Computed values

[LDA] monoclinic NbWTe₄ (P2/m): average DOS within approximately ±0.2 eV of the Fermi level = 0.596 states/eV per atom
[PBEsol] tetragonal W₂IrPt (P4/mmm): average DOS within approximately ±0.2 eV of the Fermi level = 0.573 states/eV per atom, ⟨vF⟩ = 4.804 10⁵ m/s, modulus of rigidity (Hill average) = 189.4 GPa, Young's modulus (Voigt–Reuss–Hill average) = 479.9 GPa, isotropically averaged Drude plasma energy = 5.956 eV, ab-plane unscreened plasma frequency = 6.653 eV
[HSE06] CuAl2-type AgIn₂, -3% (110) biaxial strain: average DOS within approximately ±0.2 eV of the Fermi level = 0.303 states/eV per atom, average in-plane stress (σxx + σyy)/2 (tensile > 0) = -2.379 GPa
[PBEsol] ZrPtPdAu (Pmmm): average DOS within approximately ±0.2 eV of the Fermi level = 1.179 states/eV per atom, ⟨vF⟩ = 2.164 10⁵ m/s
[r²SCAN+D3(BJ)] SnGe (Pmna), +2% uniaxial strain along [010]: average DOS within approximately ±0.2 eV of the Fermi level = 0.075 states/eV per atom, ΔE vs. the undeformed cell = 3.114 meV atom⁻¹, uniaxial stress σ (positive in tension) = 1.692 GPa
[AM05] tetragonal dihafnium silicide (Hf₂Si) (I4/mcm), uniaxial [110] strain of +2%, laterally clamped: average DOS within approximately ±0.2 eV of the Fermi level = 0.400 states/eV per atom, ΔE vs. the undeformed cell = 6.012 meV atom⁻¹, uniaxial stress σ (positive in tension) = 5.272 GPa
[PBEsol+SOC] Co2FeAl (Fm-3m): average DOS within approximately ±0.2 eV of the Fermi level = 0.305 states/eV per atom, largest local magnetic moment (spin contribution) = 2.703 Bohr magnetons, largest magnitude of the atomic orbital moment μL = 0.051 Bohr magnetons [observed: CoFe0.5Al0.5 (Pm-3m): ordered moment = 2.68 μB (film, 10 nm, for Fe, 300 K, XMCD sum rules)]
[PBEsol] hexagonal CuIn (P6/mmm): average DOS within approximately ±0.2 eV of the Fermi level = 0.334 states/eV per atom, isotropically averaged Drude plasma energy = 6.507 eV, ab-plane unscreened plasma frequency = 6.198 eV, Drude ħω_p (c-axis component) = 7.085 eV, orientation-averaged ρλ product = 11.39 10⁻¹⁶ Ω m², in-plane ρλ product = 12.09 10⁻¹⁶ Ω m²
[PBEsol] cubic titanium trialuminide (TiAl₃) (Pm3̄m), lattice parameters set to TiRu₃ values: average DOS within approximately ±0.2 eV of the Fermi level = 0.531 states/eV per atom, ⟨vF⟩ = 5.519 10⁵ m/s
[HISS+SOC] Ti4PAsBiSb (P2/m): average DOS within approximately ±0.2 eV of the Fermi level = 0.368 states/eV per atom
[HSE06] tetragonal MoCo (P4/mmm), under biaxial strain of +2% in the (001) plane, other dimensions fixed: average DOS within approximately ±0.2 eV of the Fermi level = 0.422 states/eV per atom, ⟨vF⟩ = 8.207 10⁵ m/s, ΔE vs. the undeformed cell = 21.20 meV atom⁻¹, average in-plane stress (σxx + σyy)/2 (tensile > 0) = 13.10 GPa
[PBEsol] LuRuIn5 (P4/mmm), on the lattice of LaRuIn5: average DOS within approximately ±0.2 eV of the Fermi level = 0.434 states/eV per atom